DFT results

Crystal & Space group & System & Theory & Remark & Result & expt. \\
\hline
lithium nitride hydride & I4_1/a, tetragonal & -2% (100) biaxial strain & DFT-PBEsol & - & hole effective mass (harmonic mean over directions) 2.218 m₀; ΔE vs. the undeformed cell 1.042 meV atom⁻¹; average in-plane stress (tensile positive) -1.356 GPa & - \\
argutite (germania) & - & - & DFT (LDA) & - & hole effective mass (harmonic mean over directions) 1.298 m₀ & - \\
PF4I & P4/nmm, tetragonal & - & DFT (LDA) & doubtful & hole effective mass (harmonic mean over directions) 1.428 m₀ & - \\
ordered Ge0.25Si0.75O2 & C2/m, monoclinic & P = 6 GPa & PBE+D3(BJ) & - & hole effective mass (harmonic mean over directions) 1.224 m₀ & - \\
anatase titanium dioxide & I4_1/amd, tetragonal & -2% (110) biaxial strain & DFT-PBEsol & doubtful & hole effective mass (harmonic mean over directions) 1.384 m₀ & unstrained TiO2 (anatase, I41/amd): hole mass 0.8 m_e (298 K) \\
Sn3N4 & I-43d & - & revPBE+D3(BJ) & - & hole effective mass (harmonic mean over directions) 0.931 m₀; polycrystalline shear modulus in the Voigt-Reuss-Hill approximation 17.93 GPa; Young's modulus (Voigt–Reuss–Hill average) 48.76 GPa; C11 68.03 GPa; C12 53.05 GPa & Sn3N4 (γ, spinel, Fd-3m): shear modulus 64 GPa (nanoindentation) \\
ordered Hf0.5Ti0.5I4 & P2, monoclinic & +1% [100] uniaxial strain & PBE+D3(BJ) & - & hole effective mass (harmonic mean over directions) 0.592 m₀; ΔE vs. the undeformed cell 0.354 meV atom⁻¹; axial stress under uniaxial loading (tensile positive) 0.319 GPa & - \\
ScInO3 (scandium indium oxide) & R-3, rhombohedral & - & DFT (r2SCAN) & - & hole effective mass (harmonic mean over directions) 2.298 m₀ & - \\
LaScTa2O8 (lanthanum scandium tantalum oxide) & Cm, monoclinic & +2% [100] uniaxial strain & DFT-PBEsol & doubtful & hole effective mass (harmonic mean over directions) 5.162 m₀ & - \\
InB2AlP4 & Amm2, orthorhombic & -1% [001] uniaxial strain & DFT-PBEsol & doubtful: the gap is so narrow that the bands may be inverted & hole effective mass (harmonic mean over directions) 0.259 m₀ & - \\
W2Mo2SSe7 & Pm, monoclinic & +4.5% (001) biaxial strain & PBE+D3(BJ) & - & hole effective mass (harmonic mean over directions) 0.677 m₀; ΔE vs. the undeformed cell 51.74 meV atom⁻¹; average in-plane stress (tensile positive) 8.997 GPa & - \\
PbS2O5 & P2_1/c, monoclinic & +1% (001) biaxial strain & TPSS & - & hole effective mass (harmonic mean over directions) 1.607 m₀ & - \\
Mg2CdZnTe4 (magnesium cadmium zinc telluride) & R3m, rhombohedral & - & DFT-PBE & - & hole effective mass (harmonic mean over directions) 0.282 m₀ & - \\
Pb2AlNbO6 (lead aluminum niobium oxide) & Pmm2, orthorhombic & - & DFT (r2SCAN) & - & hole effective mass (harmonic mean over directions) 0.478 m₀ & - \\
BaInAlO4 (barium indium aluminum oxide) & R3m, rhombohedral & - & DFT-PBE & - & hole effective mass (harmonic mean over directions) 3.527 m₀ & - \\
Lu3InGaN5 (lutetium indium gallium nitride) & R3m, rhombohedral & - & r2SCAN+rVV10 & - & hole effective mass (harmonic mean over directions) 0.657 m₀ & - \\
ZrSn3O8 (zirconium tin oxide) & P2, monoclinic & - & LDA+U & - & hole effective mass (harmonic mean over directions) 2.774 m₀ & - \\
ScPb2TaO6 (scandium lead tantalum oxide) & Amm2, orthorhombic & +1.5% (100) biaxial strain & DFT-PBE & - & hole effective mass (harmonic mean over directions) 0.646 m₀; ΔE vs. the undeformed cell 2.446 meV atom⁻¹; average in-plane stress (tensile positive) 1.984 GPa & - \\
ScLaLuAlO6 & R3, rhombohedral & cell parameters taken from ScLaBiAlO6 & DFT (r2SCAN) & - & hole effective mass (harmonic mean over directions) 1.120 m₀ & - \\
Ga2AlBAs4 & Pm, monoclinic & +0.75% [100] uniaxial strain & DFT-PBE & - & hole effective mass (harmonic mean over directions) 0.118 m₀; ΔE vs. the undeformed cell 0.351 meV atom⁻¹; axial stress under uniaxial loading (tensile positive) 0.750 GPa & - \\
GeSc4Te7 & P-3m1, trigonal & -0.8% (0001) biaxial strain & vdW-DF-cx & - & hole effective mass (harmonic mean over directions) 0.354 m₀; ΔE vs. the undeformed cell 0.796 meV atom⁻¹; average in-plane stress (tensile positive) -0.560 GPa & - \\
WO3 & P1 & -2.25% biaxial strain in the (001) plane, other dimensions held & DFT-PBE & doubtful & hole effective mass (harmonic mean over directions) 3.394 m₀ & - \\
Li8HfO6 (lithium hafnium oxide) & R-3, rhombohedral & +2.4% (0001) biaxial strain & DFT (r2SCAN) & - & hole effective mass (harmonic mean over directions) 1.303 m₀ & - \\
GeSi2N4 & Pm & -1.5% biaxial strain in the (001) plane & DFT-PBEsol & - & hole effective mass (harmonic mean over directions) 1.293 m₀; ΔE vs. the undeformed cell 6.645 meV atom⁻¹; average in-plane stress (tensile positive) -6.356 GPa & - \\
SnGe3O4 & Pm & - & rev-vdW-DF2 & - & hole effective mass (harmonic mean over directions) 0.588 m₀ & - \\
MgCdHgSe3 (magnesium cadmium mercury selenide) & P3m1, trigonal & biaxially strained by +1.6% in the (11-20) plane, cell otherwise fixed & DFT (r2SCAN) & - & hole effective mass (harmonic mean over directions) 0.194 m₀; ΔE vs. the undeformed cell 4.652 meV atom⁻¹; average in-plane stress (tensile positive) 1.703 GPa & - \\
Ga4Al4P7As & P3m1, trigonal & -1% [0001] uniaxial strain & PBE+D3 & - & hole effective mass (harmonic mean over directions) 0.292 m₀ & - \\
GaAl3AsSb3 & Cm, monoclinic & - & DFT (LDA) & - & hole effective mass (harmonic mean over directions) 0.140 m₀ & - \\
In3GaTeSe3 & P3m1, trigonal & - & PBE+D3(BJ) & doubtful: the gap is so narrow that the bands may be inverted & hole effective mass (harmonic mean over directions) 0.086 m₀ & - \\
AlCl3 & C2/m & +1.2% biaxial strain in the (001) plane & PBE+D3(BJ) & - & hole effective mass (harmonic mean over directions) 1.635 m₀; ΔE vs. the undeformed cell 1.869 meV atom⁻¹; average in-plane stress (tensile positive) 1.087 GPa & - \\
Ga2Al3Sb5 & Imm2 & -1.5% biaxial strain in the (100) plane & rSCAN & - & hole effective mass (harmonic mean over directions) 0.172 m₀ & - \\
3R-MoS2 & R3m & +1.6% uniaxial strain along [11-20] & non-SCC DFTB+LJ (tight binding) & - & hole effective mass (harmonic mean over directions) 0.622 m₀ & unstrained MoS2 (2H, P63/mmc): hole mass 0.8 m_e (in the basal plane, 20 K, ARPES) \\